Simulation summary

When AuCsSb in Cmcm is calculated with HSEsol, the computed band gap is 1.66 eV. When Zr3Y4O12 in P-1 is calculated with HSE06, the computed band gap is 5.87 eV. When Mn2CO6Se in Pc is calculated with r2SCAN+U, the computed band gap is 3.63 eV. When Pd3S4Cl2 in C2/m is calculated with HSE06, the computed band gap is 1.37 eV. When PtI3Cl in P-1 is calculated with HSE06, the computed band gap is 1.46 eV. We ran PBE0 on monoclinic potassium hydrogen carbonate in P2_1/c and found that its computed band gap is 7.54 eV. We ran HSE06 on lanthanum oxide bromide in R-3m and found that its computed band gap is 4.87 eV. Measurements on LaOBr (P4/nmm) find a band gap of 5.35 eV (powder, diffuse reflectance). We ran r2SCAN+rVV10 on YNaRb2F6 in I4/m and found that its computed band gap is 7.66 eV.